{"formula": "Ba2ZnSi2O7", "sg": "C2/c", "xc": "HSE06", "calculated minimum direct band gap [eV]": 6.12}
{"formula": "Sb3AsS6", "sg": "Pmc21", "xc": "HSE06", "calculated minimum direct band gap [eV]": 1.47}
{"formula": "hexagonal strontium monoaluminate", "sg": "P6322", "xc": "HSE06", "calculated minimum direct band gap [eV]": 5.37, "calculated SOC-corrected band gap [eV]": 5.15, "measured": "SrAl2O4 (P21): band gap 6.5 eV, optical gap 6.5 eV (onset of fundamental absorption in VUV spectra)"}
{"formula": "Ba2BiFeSe5", "sg": "Pnma", "xc": "HSE06", "calculated minimum direct band gap [eV]": 1.87, "calculated SOC-corrected band gap [eV]": 1.73}
{"formula": "In4Se3S2", "sg": "C2/m", "xc": "r2SCANh", "calculated minimum direct band gap [eV]": 1.15, "theoretical density [g/cm³]": 5.36, "energy relative to competing phases [meV/atom]": 99}
{"formula": "SrWN3", "sg": "C2/m", "xc": "HSE06", "calculated minimum direct band gap [eV]": 2.30, "calculated SOC-corrected band gap [eV]": 2.18}
{"formula": "nitratine (nitrate of soda)", "xc": "r2SCAN", "calculated minimum direct band gap [eV]": 3.94}
{"formula": "Y3AsO6", "sg": "R-3", "xc": "HSE06", "calculated minimum direct band gap [eV]": 3.90, "calculated SOC-corrected band gap [eV]": 3.82}
{"formula": "Pb15VS48", "sg": "P1", "xc": "HSE06", "calculated minimum direct band gap [eV]": 0.71}
{"formula": "KCuPtSe5", "sg": "P21/m", "xc": "HSE06", "calculated minimum direct band gap [eV]": 2.00}
{"formula": "MgIn2GeN4", "sg": "Pmn21", "xc": "r2SCAN", "calculated minimum direct band gap [eV]": 1.45}
{"formula": "HgIn4P4S", "sg": "R3m", "xc": "HSE06", "calculated minimum direct band gap [eV]": 1.13, "calculated SOC-corrected band gap [eV]": 1.08, "theoretical density [g/cm³]": 5.26, "energy relative to competing phases [meV/atom]": 6}
{"formula": "PbHgB4C16N16", "sg": "P-3m1", "xc": "HSE06+D3", "calculated minimum direct band gap [eV]": 6.04, "calculated SOC-corrected band gap [eV]": 5.64, "theoretical density [g/cm³]": 2.20, "energy relative to competing phases [meV/atom]": 674}
{"formula": "SrCaO2", "sg": "P4/mmm", "xc": "HSE06", "calculated minimum direct band gap [eV]": 4.94}
{"formula": "Te2SeO7", "sg": "Pmn21", "xc": "HSE06", "calculated minimum direct band gap [eV]": 4.62}
{"formula": "Ba4Nb2O9", "sg": "P321", "xc": "HSE06", "calculated minimum direct band gap [eV]": 5.25, "calculated SOC-corrected band gap [eV]": 5.18}
{"formula": "cubic double perovskite Ba2YbTaO6", "xc": "r2SCAN", "calculated minimum direct band gap [eV]": 1.05}
{"formula": "BaAg2Mn(AsO4)2", "sg": "P-3", "xc": "r2SCAN+rVV10", "calculated minimum direct band gap [eV]": 1.22}
{"formula": "Li2PbSiO4", "sg": "I-42m", "xc": "HSE06", "calculated minimum direct band gap [eV]": 4.56}
{"formula": "CdSc2O4", "sg": "Fd-3m", "xc": "HSE06", "calculated minimum direct band gap [eV]": 4.50, "calculated SOC-corrected band gap [eV]": 4.49}
{"formula": "ZnSnC8O8N12H20Cl4", "sg": "P1", "case": "spin polarization neglected", "xc": "HSE06+D3", "calculated minimum direct band gap [eV]": 4.77, "theoretical density [g/cm³]": 2.12}
{"formula": "LuWO4", "sg": "P2/c", "xc": "HSE06", "calculated minimum direct band gap [eV]": 1.76}
{"formula": "LaMg2ZnP3", "sg": "P63/mmc", "xc": "HSE06", "calculated minimum direct band gap [eV]": 2.01, "calculated SOC-corrected band gap [eV]": 1.07}
{"formula": "Li2V2Si2O9", "sg": "Pbcn", "xc": "r2SCAN+U", "calculated minimum direct band gap [eV]": 1.21}
{"formula": "Ga2SnS", "sg": "I-42d", "xc": "r2SCAN", "calculated minimum direct band gap [eV]": 0.49}
{"formula": "In4GeSe4", "sg": "Pa-3", "xc": "HSE06", "calculated minimum direct band gap [eV]": 1.47, "calculated SOC-corrected band gap [eV]": 1.34, "theoretical density [g/cm³]": 5.48, "energy relative to competing phases [meV/atom]": 21}
{"formula": "Mg2CdS3", "sg": "Cc", "xc": "HSE06", "calculated minimum direct band gap [eV]": 3.64}
{"formula": "CaZn2P2", "sg": "P-3m1", "xc": "HSE06", "calculated minimum direct band gap [eV]": 1.95}
{"formula": "Rb4In2S5", "sg": "C2", "xc": "HSE06", "calculated minimum direct band gap [eV]": 2.62, "calculated SOC-corrected band gap [eV]": 2.58}
{"formula": "CuNbO3F", "sg": "P-1", "xc": "HSE06", "calculated minimum direct band gap [eV]": 4.18, "calculated SOC-corrected band gap [eV]": 4.01}
{"formula": "La3ScO6", "sg": "R-3", "xc": "HSE06", "calculated minimum direct band gap [eV]": 5.64}
{"formula": "Eu5Ru2O12", "sg": "C2/m", "xc": "HSE06", "calculated minimum direct band gap [eV]": 2.04}